Formula	Symmetry	System	lab value	Functional	Remark	Result
orthorhombic GaVS$_{4}$	Cmcm	+1.6% biaxial strain in the (001) plane	-	GW (G₀W₀@PBE)	-	theoretical smallest direct gap 1.279 eV
orthorhombic HfSn$_{3}$O$_{8}$	Pmmm	-	-	PBEsol	-	hole mass (harmonic mean over directions) 0.973 m_e
orthorhombic BaZrPb$_{2}$Se$_{7}$	Imma	-	-	SevenNet-l3i5 (machine-learned potential)	-	volume 32.0 Å³ per atom
rhombohedral Bi$_{2}$RuFeO$_{6}$	R3	-	-	PBEsol	doubtful: it includes the strain energy of another functional's geometry	energy of formation -1.15 eV per atom
Sc2TaNbO8	P1	-	-	MACE-MPA-0 (machine-learned potential)	-	transverse speed of sound in a polycrystal 3.515 km/s; elastic Debye temperature 509.3 K
platinum diselenide	-	two-dimensional crystal, +2% uniaxial strain in its plane, at right angles to a shortest lattice vector	-	LDA	-	ionization potential 5.90 eV
WVTe4	-	sheet	-	r²SCAN	doubtful	work function 4.90 eV
2H-gallium phosphide	-	+3% biaxial strain in the (11-20) plane	unstrained GaP (F-43m): volume = 20.24 Å³/atom (diffraction)	PET-MAD-S 1.6 (machine-learned potential)	-	volume 21.2 Å³ per atom
orthorhombic LaNiGa$_{2}$	Cmmm	+2.25% biaxial strain in the (001) plane, other dimensions held	-	LDA	-	mean distance to the nearest neighbour 2.624 Å; shortest distance from Ni to its first shell of neighbours 2.421 Å; longest distance from Ni to its first shell of neighbours 2.513 Å
Na2LiS3	Amm2	-	-	PBEsol	-	energy of formation -0.87 eV per atom
monoclinic BaPbZr$_{2}$O$_{6}$	Cm	-	-	LDA	without LO-TO splitting	top optical phonon 739 cm⁻¹
L12 ScIn$_{3}$	-	+2% biaxial strain in the (001) plane	-	LDA	-	density of states within about 0.2 eV of the Fermi level 0.484 states/eV per atom; mean Fermi velocity 5.904 10⁵ m/s; energy relative to the unstrained cell 6.996 meV/atom; mean in-plane stress, positive in tension 2.490 GPa
monoclinic SbGa$_{3}$Al$_{2}$N$_{6}$	Cm	-	-	PET-OMat-S (machine-learned potential)	without LO-TO splitting	top optical phonon 728 cm⁻¹
cubic KCuH$_{3}$	Pm-3m	-	-	PBEsol	-	volume 9.9 Å³ per atom
Cs2PtI6	Fm-3m	-	band gap = 1.3 eV (powder, experimental gap)	HSE06@PBE	-	theoretical band gap 1.27 eV
hexagonal CoPd$_{3}$	P6$_{3}$/mmc	on the lattice of CoNi3	unstrained CoPd3 (alloy, Fm-3m): ordered moment = 2 μB (for Co, neutron diffuse scattering)	SCAN	-	density of states within about 0.2 eV of the Fermi level 0.847 states/eV per atom; spin polarisation near the Fermi level -71.84 %; largest spin moment on one atom 2.024 μB
GaTa	Pmmn	on the lattice of TiTa	-	PBE	-	mean distance to the nearest neighbour 2.777 Å; mean distance from the Ga site to its 12 nearest neighbours 2.941 Å
rhombohedral FeBS$_{3}$	R-3c	-	-	PBE	-	density of states within about 0.2 eV of the Fermi level 0.496 states/eV per atom
monoclinic IrCo$_{2}$Pt	C2/m	-	-	PBEsol	-	theoretical band gap 0.00 eV
4H-germanium	P6$_{3}$/mmc	-	Ge (Fd-3m): volume = 22.64 Å³/atom (298 K, diffraction)	r²SCAN	-	volume 22.9 Å³ per atom
tetragonal KLaRu$_{2}$O$_{6}$	P4/mmm	-	-	PBE	doubtful	largest spin moment on one atom 0.175 μB
trigonal PbAs$_{2}$O$_{6}$	P-31m	at 5 GPa	-	PBEsol	-	theoretical smallest direct gap 2.704 eV
Li2HfN2	P-3m1	-	-	SevenNet-l3i5+D3(BJ) (machine-learned potential)	-	volume 9.6 Å³ per atom
rhombohedral Fe$_{2}$CoPd	R3m	-	-	PET-OMat-S (machine-learned potential)	-	elastic constant C11 221.9 GPa; elastic constant C12 132.8 GPa; elastic constant C13 129.3 GPa; elastic constant C33 267.1 GPa; elastic constant C44 -82.99 GPa
ilmenite-type magnesium metagermanate	-	at 2.5 GPa	-	LDA	-	hole mass (harmonic mean over directions) 1.976 m_e
hexagonal Al$_{2}$SeS	P-6m2	-	-	PBE+D4	-	elastic constant C13 11.11 GPa; elastic constant C33 41.60 GPa; elastic constant C44 10.45 GPa
trigonal ScInN$_{2}$	P3m1	-	-	MACE-MPA-0 (machine-learned potential)	-	bulk modulus 116 GPa
monoclinic ZrGeSi$_{2}$O$_{8}$	C2/m	at 6 GPa	-	r²SCAN	-	mean electron mass 1.13 electron masses
cubic perovskite yttrium orthoaluminate	-	-	-	HSE06@PBE	-	theoretical band gap 4.72 eV
PrY	R-3m	-	-	PET-OMat-S (machine-learned potential)	not the ground state	energy of formation 0.00 eV per atom
TiFe5O8	R-3m	-	-	r²SCAN	-	largest spin moment on one atom 3.850 μB
tungsten ditelluride	-	two-dimensional crystal	-	PBE	-	work function 4.36 eV